DFT results

According to HSE06, AlFe (Pm$\bar{3}$m, #221) (+1.6% biaxial strain in the (111) plane) has a density of states within about 0.2 eV of the Fermi level of 0.336 states/eV per atom, a spin polarisation near the Fermi level of -44.83 % and a largest spin moment on one atom of 2.560 μB. When unstrained AlFe (Pm-3m) is measured, the ordered moment is 0 μB (for Fe). According to r²SCAN, NaCa3Ta2O9 (P-3m1) (on the lattice of NaBa3Ta2O9) has a mean distance to the nearest neighbour of 2.133 Å and a mean distance from the Ca site to its 12 nearest neighbours of 2.968 Å. According to RPA@PBEsol, SnFe$_{2}$ (P$\bar{3}$m1, #164) (spins ferromagnetic) (remark: doubtful: it includes the strain energy of another functional's geometry) has a formation energy of 0.13 eV per atom. At the r²SCAN level, CoZr$_{2}$Si$_{2}$ (Immm, #71) shows a density of 6.254 g/cm³, a mean distance to the nearest neighbour of 2.479 Å, a lattice constant a of 3.671 Å, a lattice constant b of 5.187 Å, a lattice constant c of 8.300 Å and a mean distance from the Co site to its 4 nearest neighbours of 2.275 Å.